## LiFeTiO₄ (C2), neutral O-site vacancy (site 3 of 4), 28 atoms per supercell
DFT-PBE results
remark: doubtful: the moment doesn't fit the electron count, so bands are partly filled on this k-mesh
net spin magnetization integrated over the cell: 0.653 μB
highest spin magnetic moment among all atomic sites: 3.648 μB

## KSbSe2 (P2/c), (001) surface, 12.5 Å film
HSE06@PBE results
electron affinity χ: 3.63 eV

## Be₃ZnSTeSe₂ (Cm)
HSE03 results
calculated bandgap energy: 2.39 eV

## δ-gallium(II) selenide (P6₃mc), 2D form, thickness of 2 layers
HSE06@PBE results
calculated bandgap energy: 2.22 eV
experiment: GaSe (P63mc): band gap = 2.3 eV (film, 3 layers, 77 K, scanning tunnelling spectroscopy)

## Zn2SiO4 (I-42d)
DFT-PBEsol results
ΔHf: -2.10 eV per atom
experiment: Zn2SiO4 (R-3): formation enthalpy = -1643.1 kJ/mol, or -2.4328 eV/atom (298 K)

## (0 1 0)-oriented TiTaNbC₃ surface (Imm2), 6.6 Å thin film
MACE-MPA-0 (machine-learned potential) results
E_surf: 2.00 J m-2

## PdSn4 (Ccce), (110) surface, 5.6 Å film
DFT-PBEsol results
E_surf: 0.63 J m-2

## ScGa₂AlN₄ (P-42m), C at the N position, 6.25% C substitution
DFT (LDA) results
net spin magnetization integrated over the cell: 1 μB
highest spin magnetic moment among all atomic sites: 0.655 μB

## Ta₂GaC, (10-10)-cut slab, ≈8-Å-thick layer with the outermost Ga substituted by Mg, indices in the ordered crystal's lattice basis
DFT-PBE results
calculated bandgap energy: 0.00 eV

## lanthanum oxyselenide (P-3m1), neutral Se-site vacancy, 30 atoms per supercell
DFT (r2SCAN) results
calculated largest Eg near the Fermi energy: 2.258 eV
calculated electronic gap between occupied and empty levels: 0.230 eV

## HfZrC2 (R-3m), neutral Zr vacancy, 28-atom cell, from the pure elements
DFT-PBE results
remark: doubtful: it includes the strain energy of another functional's geometry
defect formation energy: 9.16 eV

## ε-indium monoselenide, 2D form, 1 layer thick
PBE+D3(BJ) results
cleavage energy: 0.30 J m-2

## InGaAsSb (Pm), neutral As-site vacancy (next to 3 Ga and 1 In), vs. pure elements, 32 atoms/cell
DFT-PBEsol results
remark: doubtful: it includes the strain energy of another functional's geometry
defect formation energy: 2.40 eV

## Sc₂S₂Se (I-4m2)
DFT-PBEsol results
orientationally averaged effective hole mass (harmonic average): 1.174 m_0

## sodium iron arsenide, (100)-cut slab, ≈8-Å-thick layer with the outermost As substituted by Sn, indices in the ordered crystal's lattice basis
revPBE results
mean density of states in a window of roughly ±0.2 eV centred on EF: 0.862 states/eV per atom
spin polarization near EF: -23.45 %
highest spin magnetic moment among all atomic sites: 2.159 μB

## bcc iron
AM05 results
net spin moment: 2.12 μB per atom
experiment: saturation moment per atom = 2.22 μB (magnetization)

## Al₃GaN₄ (P-43m)
DFT-PBE results
atomic volume: 10.9 A^3/atom

## (0 0 1)-oriented rutile hafnia surface, 6.4 Å thin film
HSE06@PBE results
electron affinity χ: 1.87 eV
experiment: HfO2 (phase not stated): electron affinity = 2.7 eV

## GaAlN₂ (P3m1), neutral Al-site vacancy, vs. pure elements, 36 atoms/cell
DFT-PBEsol results
defect formation energy: 9.40 eV

## strontianite (strontium carbonate) (Pnma), (0 1 0) facet, 10.3 Å thin film
PBE+D3 results
calculated bandgap energy: 3.61 eV

## YScInN3 (P3m1)
r2SCANh results
calculated largest Eg near the Fermi energy: 2.254 eV
calculated electronic gap between occupied and empty levels: 2.254 eV

## (11-20)-oriented zinc silicon nitride surface (R3m), 7.6 Å thin film
DFT-PBE results
calculated smallest valence-to-conduction band gap at the same k-point: 1.194 eV

## (1 1 0)-oriented CoNiSi₂ surface (Pmm2), 8.6 Å thin film
DFT-PBEsol results
⟨dNN⟩: 2.287 Å
film thickness measured between the outermost atomic centers: 6.638 Å
shortest interatomic distance: 2.223 Å

## iridium(IV) sulfide (Pa-3)
DFT-PBEsol results
mean density of states in a window of roughly ±0.4 eV centred on EF: 0.665 states/eV per atom

## (1 1 0)-oriented PtNiCuAl₃ surface (P4mm), 4.2 Å thin film
DFT-PBEsol results
E_surf: 1.39 J m-2

## C (Fmmm), sheet, 2 layers
rVV10 results
remark: doubtful
work function Φ: 4.27 eV
experiment: C (graphene, P63/mmc): work function = 4.31 eV (monolayer, film, 300 K, scanning Kelvin probe microscopy with gold-calibrated tip)

## (1 0 0)-oriented Li₄Mg surface (C2/m), 13.7 Å thin film
DFT-PBE results
remark: doubtful: it includes the strain energy of another functional's geometry
E_surf: 0.56 J m-2

## In₂AlNAs₂ (Imm2)
DFT-PBEsol results
mean density of states in a window of roughly ±0.2 eV centred on EF: 0.090 states/eV per atom

## orthorhombic magnesium silicon nitride
PET-MAD-S 1.6 (machine-learned potential) results
atomic volume: 10.6 A^3/atom

## LaLu₂YO₆ (Pm)
DFT-PBEsol results
ρ_calc: 8.225 g/cc
⟨dNN⟩: 2.222 Å
lattice parameter along the a axis: 5.805 Å
lattice constant b: 3.633 Å
lattice constant c: 6.450 Å
β (conventional cell): 90.69 degrees

## (1 0 0)-oriented aluminium tantalate surface (C2/m), 11.6 Å thin film
DFT-PBEsol results
VBM depth below vacuum: 7.68 eV

## YInSc₄N₆ (Cmmm), neutral N-site vacancy (site 2 of 4), vs. pure elements, 24 atoms/cell
SevenNet-l3i5 (machine-learned potential) results
defect formation energy: 1.84 eV